First-principles data

1. KLiLa5MoTc4O18 (P21): HSE energy of formation -2.53 eV/atom
2. CuTaO3 (R-3c): r²SCAN+U+rVV10 volume 11.0 Å³/atom
3. Ga5Ge3 (P-43m): r²SCAN calculated band gap 0.00 eV
4. Gd3In5O12 (Ia-3d): r²SCAN shear modulus 57 GPa, Young's modulus 150 GPa
5. Sr3Nb2As4 (P21/c): r²SCAN volume 26.9 Å³/atom
6. MoRe3C2 (P-6m2): r²SCAN bulk modulus 396 GPa
7. YAgO2 (P63/mmc): r²SCAN energy of formation -2.48 eV/atom
8. LaTiGe3 (P63/mmc): r²SCAN energy of formation -0.78 eV/atom
9. CsCl-type VFe: r²SCAN net moment 0.41 μB/atom; vs experimental value: saturation moment per atom 0.41 μB (saturation magnetisation)
10. Se (elemental selenium) (P-3m1), NSP calculation: r²SCAN+rVV10 density 5.48 g/cm³, cohesive energy 2.51 eV/atom; vs experimental value: Se (P3121): cohesive energy 227.1 kJ/mol (atomisation enthalpy at 298 K); Se (hexagonal, P3121): density 4.8 g/cm³ (300 K)
11. Sc2AlN3 (R3m): r²SCAN volume 11.4 Å³/atom
12. Ba3ScRhBi4 (P212121): r²SCAN net moment 0.00 μB/atom
13. Mn4Ir3Ge (Pmmm), (010) slab: r²SCAN surface energy 2.08 J/m2
14. ZnGaSi2P4 (P1): r²SCAN+rVV10 volume 19.3 Å³/atom
15. TlAuSe (Pnma): optB86b-vdW volume 26.9 Å³/atom
16. GaRuNbO6 (Pnc2): r²SCAN largest atomic moment 1.06 μB, magnetisation 0.00 T, lead of parallel spins over the best other order -2 meV per magnetic atom
17. TaVGe2 (Cmcm): r²SCAN net moment 0.00 μB/atom
18. Mn4Rh2Cu2N (I4/mmm): r²SCAN net moment 0.11 μB/atom
19. AgFeO(SeO3) (P-1): r²SCAN+U+rVV10 density 5.48 g/cm³, energy above competing phases 92 meV/atom
20. Bi2Sn2O5 (P-4m2): r²SCAN+rVV10 net moment 0.00 μB/atom
21. Mn4BiAs2 (P63/mmc): r²SCAN magnetisation μ0M in r2SCAN 0.00 T
22. full-Heusler Co2FeGa: r²SCAN volume 11.4 Å³/atom; vs experimental value: volume 11.80 Å³/atom (diffraction)
23. SbSeS5 (P1): r²SCAN+rVV10 shear modulus 5 GPa, Young's modulus 12 GPa
24. FeNi2 (Immm): r²SCAN largest atomic moment 3.03 μB, magnetisation 1.50 T, size of the spin polarisation at Fermi level 55 %, lead of parallel spins over the best other order 61 meV per magnetic atom; vs experimental value: FeNi2 (alloy, Fm-3m): saturation moment per atom 1.444 μB (2 K, SQUID)
25. Ca5Nb3O12 (P-1): r²SCAN net moment 0.00 μB/atom
26. Ca4C3 (P-1): r²SCAN energy of formation -0.12 eV/atom
27. Mg2HfMoCo4 (P4/mmm): r²SCAN density 8.29 g/cm³, energy above competing phases 108 meV/atom, cohesive energy 4.31 eV/atom, states at Fermi level 0.35 per eV per atom
28. Ca4Y4Mn2Fe3Zr3O24 (Cc): r²SCAN energy of formation -3.08 eV/atom
29. CaFeN (P42/mmc): GGA-PBEsol energy of formation -0.61 eV/atom
30. TaGa2Ge2 (C2): r²SCAN volume 16.8 Å³/atom
31. LuMnC (P42/mmc), double counting: fixed, bands: r2scan, kelvin: 600: r²SCAN+DMFT at 600 K with a fixed double counting, paramagnetic paramagnet's gap by DMFT 0.0 eV, paramagnet's largest lasting local moment along one axis by DMFT 1.46 μB, largest instantaneous local moment along one axis by DMFT 2.35 μB
32. CoPd (Cmcm), (061) slab: r²SCAN surface energy 1.77 J/m2